Computed values

Co₂NiCuAl₂In₂ in Pm, no. 6, 2 + 2 superlattice | DFT-PBEsol | density: 8.064 g/cm³ | mean distance to the nearest neighbour: 2.483 Å | lattice constant a: 8.511 Å | lattice constant b: 2.951 Å | lattice constant c: 8.587 Å | β of the conventional cell: 90.13 °
A-type Lu2O3 in P-3m1 | DFT-HSE06 | density: 10.33 g/cm³ | mean distance to the nearest neighbour: 2.224 Å | lattice constant a: 3.576 Å | lattice constant c: 5.778 Å | mean distance from Lu to its 7 nearest neighbours: 2.328 Å; vs lab value: Lu2O3 (phase not stated): density 9.42 g/cm³ (cubic)
Li₂Au₂SeS in C2/m, no. 12, 2 + 2 superlattice | DFT-HSE06 | density: 5.993 g/cm³ | mean distance to the nearest neighbour: 2.403 Å | lattice constant a: 10.60 Å | lattice constant b: 4.630 Å | lattice constant c: 11.72 Å | β of the conventional cell: 90.21 °
CsRbZn₂Sb₂ in P3̄m1, no. 164 | DFT-r2SCAN | density: 4.672 g/cm³ | mean distance to the nearest neighbour: 3.065 Å | lattice constant a: 4.559 Å | lattice constant c: 11.70 Å | mean distance from Sb to its 3 nearest neighbours: 2.632 Å
Nb₂SeS in Pmm2, no. 25, 1 + 1 superlattice | DFT-r2SCAN | density: 7.334 g/cm³ | mean distance to the nearest neighbour: 2.538 Å | lattice constant a: 3.361 Å | lattice constant b: 3.395 Å | lattice constant c: 5.889 Å | mean distance from S to its 6 nearest neighbours: 2.507 Å
Rb₂HfF₄Br₂ in C2/m, no. 12 | DFT-r2SCAN | density: 4.408 g/cm³ | mean distance to the nearest neighbour: 2.327 Å | lattice constant a: 13.23 Å | lattice constant b: 6.337 Å | lattice constant c: 5.265 Å | β of the conventional cell: 93.04 °
YSiGe in P6/mmm, no. 191, 2 + 2 superlattice | DFT-r2SCAN | density: 5.145 g/cm³ | mean distance to the nearest neighbour: 2.677 Å | lattice constant a: 4.255 Å | lattice constant c: 15.61 Å | mean distance from Si to its 3 nearest neighbours: 2.457 Å | mean distance from Ge to its 3 nearest neighbours: 2.457 Å
K₂CeI₅Br in Cm, no. 8 | DFT-r2SCAN | density: 3.905 g/cm³ | mean distance to the nearest neighbour: 3.050 Å | lattice constant a: 14.34 Å | lattice constant b: 8.251 Å | lattice constant c: 6.910 Å | β of the conventional cell: 104.0 °
Cs2PdBi2 in Cmcm | DFT-HSE06 | density: 6.185 g/cm³ | mean distance to the nearest neighbour: 3.142 Å | lattice constant a: 7.884 Å | lattice constant b: 15.29 Å | lattice constant c: 7.039 Å | mean distance from Bi to its 3 nearest neighbours: 2.814 Å
TlInSn₂Bi₂ in Pm, no. 6, 1 + 1 superlattice | DFT-PBEsol | density: 9.538 g/cm³ | mean distance to the nearest neighbour: 3.366 Å | lattice constant a: 5.974 Å | lattice constant b: 3.375 Å | lattice constant c: 8.418 Å | β of the conventional cell: 91.07 °
CsRb₃Pt₂Sb₄ in Amm2, no. 38 | DFT-HSE06 | density: 5.604 g/cm³ | mean distance to the nearest neighbour: 3.027 Å | lattice constant a: 6.862 Å | lattice constant b: 7.532 Å | lattice constant c: 14.52 Å | mean distance from Sb to its 3 nearest neighbours: 2.705 Å
MnRuAs₂P₂ in P2/m, no. 10, 1 + 1 superlattice | DFT-r2SCAN (remark: doubtful) | density: 6.684 g/cm³ | lattice constant a: 5.223 Å | lattice constant b: 2.903 Å | lattice constant c: 6.027 Å | mean distance from As to its 4 nearest neighbours: 2.399 Å
CrRu2ZnGa in P4/mmm, 1 + 1 superlattice | DFT-r2SCAN | density: 9.646 g/cm³ | mean distance to the nearest neighbour: 2.581 Å | lattice constant a: 3.007 Å | lattice constant c: 14.82 Å | mean distance from Zn to its 12 nearest neighbours: 2.730 Å | mean distance from Ga to its 12 nearest neighbours: 2.732 Å
YGaSi2 in P4/mmm | DFT-r2SCAN | density: 4.869 g/cm³ | mean distance to the nearest neighbour: 2.951 Å | lattice constant a: 4.208 Å | lattice constant c: 4.137 Å | mean distance from Si to its 12 nearest neighbours: 2.959 Å
HoCsS2 in R-3m | DFT-PBEsol (remark: not the ground state) | density: 5.409 g/cm³ | mean distance to the nearest neighbour: 2.907 Å | lattice constant a: 4.032 Å | lattice constant c: 23.68 Å | mean distance from S to its 3 nearest neighbours: 2.734 Å; vs lab value: a = 4.054, c = 24.001 Å
LaCuZn₂Ge in Imm2, no. 44 | DFT-r2SCAN | density: 7.213 g/cm³ | mean distance to the nearest neighbour: 2.643 Å | lattice constant a: 4.206 Å | lattice constant b: 4.259 Å | lattice constant c: 10.43 Å | mean distance from Ge to its 5 nearest neighbours: 2.520 Å